Computed values

We ran DFT (PBEsol) on spinel iron chromium sulfide in #227 (at a pressure of 5 GPa) and found that its net magnetic moment is 0.3 μB per atom. As measured, FeCr2S4 (Fd-3m) has a net moment of 0.269 μB/atom (at 4.2 K, by magnetometry, on a single crystal).